Computed values

Ba₃C (P6₃/mcm) by MACE-MPA-0 (machine-learned potential) -> lowest optical phonon at the zone centre (negative if imaginary) 34.04 cm⁻¹
rock-salt NaCl by revPBE (remark: without LO-TO splitting) -> highest zone-center phonon frequency 131 cm-1; vs experiment: NaCl (Fm-3m): highest zone-centre phonon 164 cm⁻¹ (film, far-infrared transmission)
ScSi₂NbO₈ (I4̄m2), -2.4% biaxial strain parallel to (110) by PBEsol -> computed band gap 2.98 eV
InAgCoCe₂ (Pmc2₁) by MACE-MPA-0 (machine-learned potential) -> volume 22.9 Å³/atom
wurtzite gallium monoarsenide (P6₃mc), uniaxially strained by +1.5% along [0001], zero transverse strain by bond-order (force field) (remark: without LO-TO splitting) -> highest zone-center phonon frequency 304 cm-1; vs experiment: GaAs (P63mc): highest zone-centre phonon 267 cm⁻¹ (nanostructure, Raman scattering at room temperature)
B₆N₅Sb (R32) by HSE06@PBE -> computed band gap 1.53 eV
ditantalum pentoxide (Ta₂O₅) (Pmmn), (001) plane strained biaxially by +2.4%, remaining dimensions unchanged by SevenNet-0 (machine-learned potential) -> energy relative to the unstrained cell 25.62 meV/atom, mean in-plane stress, positive in tension 11.40 GPa
Cs₂SeBrF₆ (Fm3̄m) by PET-MAD-S 1.6 (machine-learned potential) -> formation energy -2.07 eV/atom
orthorhombic tridymite (silicon(IV) oxide) (C222₁) by r2SCAN (remark: doubtful: it includes the strain energy of another functional's geometry) -> formation energy -3.04 eV/atom; vs experiment: SiO2 (P3221): formation enthalpy -3.146 eV/atom (298.15 K, CODATA key value)
Cu3Au-type Pt₃Mn by PBEsol -> density of states within about 0.2 eV of the Fermi level 0.808 states/eV per atom, mean Fermi velocity 4.092 10⁵ m/s, spin polarisation near the Fermi level 28.71 %, largest spin moment on one atom 3.686 μB, Drude plasma energy (mean over directions) 6.149 eV, resistivity times mean free path, ρλ (mean over directions) 7.504 10⁻¹⁶ Ω m²; vs experiment: ordered moment 3.64 μB (Cu3Au type, for Mn, ordered state)
Co₆ZrGe₆ (P6/mmm) by PET-OMAD-S (machine-learned potential) -> volume 12.7 Å³/atom; vs experiment: volume 13.32 Å³/atom (diffraction)
SiSn (P6₃/mmc) by PBEsol -> computed band gap 0.00 eV
Ru3Rh2 (C2/m) by PBE -> density of states within about 0.2 eV of the Fermi level 1.042 states/eV per atom
BiTiSr₂O₆ (P4/mmm) by PBE -> formation energy -2.37 eV/atom
Pb3S2Se (P-3m1), +1.5% uniaxial strain along [0001], other dimensions held by PBEsol (remark: without LO-TO splitting) -> highest zone-center phonon frequency 225 cm-1
Al₃Ga₂As₅ (R3m), -1.5% biaxial strain parallel to (101̄0) by PBE -> volume 23.1 Å³/atom